ordered MgTe<sub>0.25</sub>S<sub>0.5</sub>Se<sub>0.25</sub> [Pmm2, #25] by PBE0 => calculated band gap 3.26 eV
VAlGe [P4/nmm, #129] by LDA => calculated band gap 0.00 eV
tetradymite-type Bi<sub>2</sub>Se<sub>2</sub>Te, at 1.5 GPa by r2SCAN+D3(BJ) => calculated band gap 0.88 eV; vs experimental value: Bi2Se2Te (alloy, R-3m) at ambient pressure: band gap 0.25 eV (ARPES at 10-80 K)
Zn<sub>2</sub>CdBe<sub>2</sub>S<sub>5</sub> [R3m, #160], on the lattice of Be2CdZn2Se5 by DD-r2SCANH => calculated band gap 3.40 eV
CdGaAsSe [R3m], on the lattice of CdGaAsS by HSE => calculated band gap 1.33 eV
InPbCsCl<sub>6</sub> [P312, #149], -2.4% uniaxial strain along [11-20] by HSE => calculated band gap 4.57 eV
cinnabar CdTe [P3121] by AK13 => calculated band gap 1.14 eV; vs experimental value: CdTe (phase not stated): band gap 1.5 eV (rounded value)
AlCuCoHf [Pmm2, #25], on the lattice of TiCoCuAl by HSE => calculated band gap 0.00 eV
Rb<sub>3</sub>ClBr<sub>2</sub> [Immm, #71] by HSE => calculated band gap 5.57 eV
LuSnSbO6 [P312] by HISS => calculated band gap 5.79 eV
ordered BeS<sub>0.5</sub>Se<sub>0.5</sub> [P-4m2, #115], +0.8% uniaxial strain along [110] by GGA-PBEsol => calculated band gap 2.29 eV
Ti2Co [I4/mmm] by LAK => calculated band gap 0.00 eV; vs experimental value: Ti2Co (Fd-3m): band gap 0 eV (a metal, no gap)
BaFr<sub>2</sub>Cl<sub>4</sub> [I4/mmm, #139], on the lattice of Fr2PbCl4 by rMS-RPBEl => calculated band gap 5.36 eV
ZnLiBO<sub>3</sub> [P-1, #2] by r²SCAN => calculated band gap 4.36 eV
In3AlAs3Sb [Pmm2], at 1 GPa by r²SCAN => calculated band gap 0.30 eV
ordered Hg<sub>0.5</sub>Zn<sub>0.5</sub>Se [R3m, #160] by r²SCAN (remark: doubtful: the gap is so narrow that the bands may be crossed or inverted) => calculated band gap 0.10 eV
ordered Al<sub>0.5</sub>In<sub>0.5</sub>N [P-4m2, #115], +3% uniaxial strain along [100], other dimensions held by HSE => calculated band gap 2.01 eV; vs experimental value: Al0.5In0.5N (alloy, wurtzite, P63mc): optical gap 2.56 eV (film, sputtered on sapphire, degenerate n-type 10^20-10^21 cm-3, Burstein-Moss shifted)
CsKPdH2 [R3m] by HSE => calculated band gap 2.62 eV
bismuth scandate (BiScO<sub>3</sub>) [R3c, #161] by HSE => calculated band gap 4.26 eV
As4SiS8 [F-43m], at 1 GPa by GGA-PBEsol => calculated band gap 0.95 eV
La4Se3SCl4 [Pm], -1.2% biaxial strain in the (001) plane by r²SCAN => calculated band gap 1.79 eV
Mg2Rh3In [Cmmm], -0.75% uniaxial strain along [100] by HSE => calculated band gap 0.00 eV
Cu<sub>2</sub>TiSi [F-43m, #216] by HSE => calculated band gap 0.00 eV
r-BN [R3m], at 1.5 GPa by GFN1-xTB (tight binding) => calculated band gap 4.03 eV; vs experimental value: BN (3-layer polytype, R3m) at ambient pressure: optical gap 5.95 eV (8 K, micro-photoluminescence)